Calculated properties

crystal	symmetry	case	method	remark	result	observed
Zn4MgSSe4	I-4m2	-1% axial strain in the [001] direction	LDA	-	E(ε) − E(0) 0.322 meV per atom; uniaxial stress (+ tensile, − compressive) -0.457 GPa	-
InGa3P3Sb	R3m	-	PBEsol	-	lowest Γ-point phonon frequency excluding acoustic modes (imaginary reported as negative) 42.05 cm-1	-
Al2B3N5	I-4m2	pressure: 2 GPa	SG4	-	computed minimum direct band gap 3.100 eV	-
ZrHf2N	Cmmm	+2.4% axial strain in the [010] direction	HSE06	-	average DOS within approximately ±0.2 eV of the Fermi level 0.316 states/eV per atom; avg. Fermi velocity vF 5.089 10⁵ m/s; E(ε) − E(0) 6.998 meV per atom; uniaxial stress (+ tensile, − compressive) 5.121 GPa	-
L10 ZnPt	P4/mmm	-	TM	-	volume per atom 14.0 Å³ per atom	volume 14.40 Å³/atom (diffraction)
TaNi2PO7	Cm	-	r²SCAN+rVV10	not the ground state	enthalpy of formation -2.16 eV per atom	-
cubic BaZrO3	Pm-3m	+3% shear strain between [110] and [001]	r²SCAN+D3(BJ)-ATM	without LO-TO splitting	highest-frequency Γ mode without LO–TO splitting 512 cm-1	unstrained BaZrO3 (cubic perovskite, Pm-3m): highest zone-centre phonon 516 cm⁻¹ (single crystal, infrared reflectivity with Kramers-Kronig analysis)
Mo2WTaC4	Pmm2	-	PBEsol	-	compression modulus 363 GPa	-
NiScC2	Amm2	-	r²SCAN	-	compression modulus 183 GPa	-
Pd2CuMg	P4/mmm	-	PBEsol	-	volume per atom 14.0 Å³ per atom	-
Be2Zn2Se3Te	R3m	-	HSE06	-	enthalpy of formation -0.73 eV per atom	-
Ga3AlAs2P2	Pmm2	-	PET-OMat-S (machine-learned potential)	-	κl,avg (300 K) 27.82 W/(m K); isotropic average of the lattice thermal conductivity tensor at room temperature in the absence of isotopic disorder 28.35 W/(m K)	-
Cd3SrC4N8	R-3m	-	r²SCAN	-	electron effective mass m* 0.62 m0	-
MoInO4F	C2/m	+3% axial strain in the [001] direction	r²SCAN	-	unit cell dimension a 9.082 angstrom; unit-cell edge length b 7.107 angstrom; mass density 4.035 g/cm3; average nearest-neighbor distance 1.860 angstrom; d_min(F–first shell) 2.107 angstrom; maximum distance from F to its first-shell neighbors 2.117 angstrom	-
InZrHf2	P4/mmm	-	HSE06	-	enthalpy of formation -0.13 eV per atom	-
TiSnTaSe6	P3m1	+2% biaxial strain in the (10-10) plane	BEEF-vdW	-	computed bandgap energy 0.00 eV	-
Hf2ZrSSe5	P3m1	uniaxial [11-20] strain of -1.5%, laterally clamped	r²SCAN+rVV10	-	computed bandgap energy 0.51 eV	-
Cd4SSe2Te	P-4m2	pressure: 4 GPa	r²SCAN	-	lowest Γ-point phonon frequency excluding acoustic modes (imaginary reported as negative) 21.54 cm-1	-
Bi6ZrHf2Ca3	C2/m	-	HSE06	-	enthalpy of formation -0.64 eV per atom	-
WS2O	P6/mmm	-	r²SCAN+SOC	-	volume per atom 22.7 Å³ per atom	-
HgMg3Se4	R-3m	-	r²SCAN	-	lowest Γ-point phonon frequency excluding acoustic modes (imaginary reported as negative) -34.75 cm-1	-
CdBeMg4Te6	Cm	-	r²SCAN	-	static dielectric constant ε0 8.1	-
Zn2TiGe	P4/mmm	-	SCAN+rVV10	-	average DOS within approximately ±0.2 eV of the Fermi level 0.290 states/eV per atom; avg. Fermi velocity vF 6.664 10⁵ m/s	-
indium sesquioxide (In2O3)	C2/m	-3% axial strain in the [100] direction	r²SCAN	-	volume per atom 12.2 Å³ per atom	unstrained In2O3 (R-3c): volume 12.61 Å³/atom (diffraction)
Zn2Sn2SSe3	R3m	-	r²SCAN+rVV10	doubtful: the gap is so narrow that the bands may be inverted	electron effective mass m* 0.57 m0	-
CsAuF6	R-3	-3% biaxial strain in the (10-10) plane, other dimensions held	GAM	-	mean high-frequency relative permittivity 2.665; long-wavelength index of refraction (isotropic average) 1.633	-
AgW5	Cmmm	-	PBEsol	-	average DOS within approximately ±0.2 eV of the Fermi level 0.897 states/eV per atom; ħω_p (directional average) 4.364 eV; bulk resistivity × MFP, directional mean 11.26 10⁻¹⁶ Ω m²	-
InSCl	P21/m	-	HSE06+D3	without LO-TO splitting	highest-frequency Γ mode without LO–TO splitting 373 cm-1	-
In2MgS2Te2	C2	-	r²SCAN	-	mean high-frequency relative permittivity 6.180; long-wavelength index of refraction (isotropic average) 2.486	-
InZn2AgS4	I-42m	-	HISS	-	volume per atom 21.8 Å³ per atom	-
SrBaCl4	R-3m	-	HSE12	-	compression modulus 34 GPa	-
InCuAg2	Pmmm	-	PET-OMat-S (machine-learned potential)	doubtful	shear modulus (VRH average) 22.90 GPa; E_VRH 63.26 GPa; νH 0.381; longitudinal sound speed in the polycrystalline material 3.570 km s⁻¹; polycrystalline transverse sound velocity 1.563 km s⁻¹; ΘD (elastic) 202.6 K	-